Q: What does PET-MAD-S 1.6 (machine-learned potential) give for NiCo$_{3}$Rh$_{2}$Ti$_{2}$ [Fmmm] (-1.2% strain applied along the [001] axis) (remark: without LO-TO splitting)?
A: The maximum zone-center phonon frequency (no LO-TO splitting) is 298 cm⁻¹.

Task: estimate the PBEsol result for CsRbZn2Sb2 [P-3m1] (remark: without LO-TO splitting).
Answer: maximum zone-center phonon frequency (no LO-TO splitting) 202 cm⁻¹

Q: What does PET-MAD-S 1.6 (machine-learned potential) give for In$_{2}$HgSrGe [I4mm] (-2.4% biaxial strain in (110), no Poisson relaxation) (remark: without LO-TO splitting)?
A: The maximum zone-center phonon frequency (no LO-TO splitting) is 201 cm⁻¹.

Q: What does HSE06 give for Ag$_{5}$Sr [F$\bar{4}$3m] (remark: without LO-TO splitting)?
A: The maximum zone-center phonon frequency (no LO-TO splitting) is 200 cm⁻¹.

Task: estimate the r2SCAN result for Au2CuSiTe4 [I-4] (remark: without LO-TO splitting).
Answer: maximum zone-center phonon frequency (no LO-TO splitting) 322 cm⁻¹

Task: estimate the HSE06 result for AgKCsSb [P2$_{1}$/m] (-1.2% equibiaxial strain in (001)) (remark: without LO-TO splitting).
Answer: maximum zone-center phonon frequency (no LO-TO splitting) 188 cm⁻¹

Task: estimate the r2SCAN result for GaNi$_{4}$Sc [Cmmm] (remark: without LO-TO splitting).
Answer: maximum zone-center phonon frequency (no LO-TO splitting) 363 cm⁻¹

Q: What does r2SCAN give for CdAuCuGeS$_{3}$Te [P1] (remark: without LO-TO splitting)?
A: The maximum zone-center phonon frequency (no LO-TO splitting) is 355 cm⁻¹.

Task: estimate the PET-OMat-S (machine-learned potential) result for Rh$_{4}$Ti$_{2}$SiGe [Cmmm] (+1.5% equibiaxial strain in (001)) (remark: without LO-TO splitting).
Answer: maximum zone-center phonon frequency (no LO-TO splitting) 309 cm⁻¹

Q: What does PBEsol give for rock-salt CdS [Fm$\bar{3}$m] (-1% equibiaxial strain in (110)) (remark: without LO-TO splitting)?
A: The maximum zone-center phonon frequency (no LO-TO splitting) is 165 cm⁻¹.
Experiment gives CdS (F-43m) a highest zone-centre phonon of 246 cm⁻¹ (film, 4.1 nm, 100 K, in situ resonant Raman).

Q: What does PET-OMat-S (machine-learned potential) give for GaAu$_{2}$Zr$_{3}$ [P4/mmm] (remark: without LO-TO splitting)?
A: The maximum zone-center phonon frequency (no LO-TO splitting) is 206 cm⁻¹.

Q: What does PET-OMat-S (machine-learned potential) give for Ru$_{2}$CaSiP [I4mm] (remark: without LO-TO splitting)?
A: The maximum zone-center phonon frequency (no LO-TO splitting) is 378 cm⁻¹.

Q: What does PET-MAD-S 1.6 (machine-learned potential) give for rock-salt TlI (remark: without LO-TO splitting)?
A: The maximum zone-center phonon frequency (no LO-TO splitting) is 53 cm⁻¹.
Experimentally, TlI (CsCl type, Pm-3m) has a zone-centre TO phonon of 53 cm⁻¹ (infrared absorption).

Task: estimate the PBEsol result for Nb4B2SnO [P-6m2] (remark: without LO-TO splitting).
Answer: maximum zone-center phonon frequency (no LO-TO splitting) 705 cm⁻¹

Task: estimate the PBEsol+D3(BJ) result for CsRb2As [Fm-3m] (remark: without LO-TO splitting).
Answer: maximum zone-center phonon frequency (no LO-TO splitting) 100 cm⁻¹

Task: estimate the PBEsol result for Ca$_{2}$Cs$_{2}$AsP [P4mm] (remark: without LO-TO splitting).
Answer: maximum zone-center phonon frequency (no LO-TO splitting) 235 cm⁻¹

Task: estimate the r2SCAN+D3(BJ)-ATM result for TiCu$_{2}$BaS$_{3}$Se [P1] (remark: without LO-TO splitting).
Answer: maximum zone-center phonon frequency (no LO-TO splitting) 436 cm⁻¹

Q: What does PET-OMat-S (machine-learned potential) give for ZrYB$_{4}$ [P6/mmm] (remark: without LO-TO splitting)?
A: The maximum zone-center phonon frequency (no LO-TO splitting) is 719 cm⁻¹.

Q: What does r2SCAN give for HfAl$_{2}$MgO$_{6}$ [R3] (remark: without LO-TO splitting)?
A: The maximum zone-center phonon frequency (no LO-TO splitting) is 720 cm⁻¹.

Q: What does r2SCAN give for β-TeO$_{3}$ (+1% strain applied along the [0001] axis) (remark: without LO-TO splitting)?
A: The maximum zone-center phonon frequency (no LO-TO splitting) is 840 cm⁻¹.

Task: estimate the HSE06 result for CaAuLiGe2 [I-4m2] (remark: without LO-TO splitting).
Answer: maximum zone-center phonon frequency (no LO-TO splitting) 368 cm⁻¹

Task: estimate the PBEsol result for Ti8PbGe3 [Imm2] (remark: without LO-TO splitting).
Answer: maximum zone-center phonon frequency (no LO-TO splitting) 313 cm⁻¹

Task: estimate the r2SCAN result for B20 NiSi (remark: without LO-TO splitting).
Answer: maximum zone-center phonon frequency (no LO-TO splitting) 388 cm⁻¹
When NiSi (Pnma) is measured, the highest zone-centre phonon is 398 cm⁻¹ (film, Raman scattering at room temperature).

Task: estimate the PET-OMat-S (machine-learned potential) result for Al$_{3}$PAsSb [Cm] (remark: without LO-TO splitting).
Answer: maximum zone-center phonon frequency (no LO-TO splitting) 403 cm⁻¹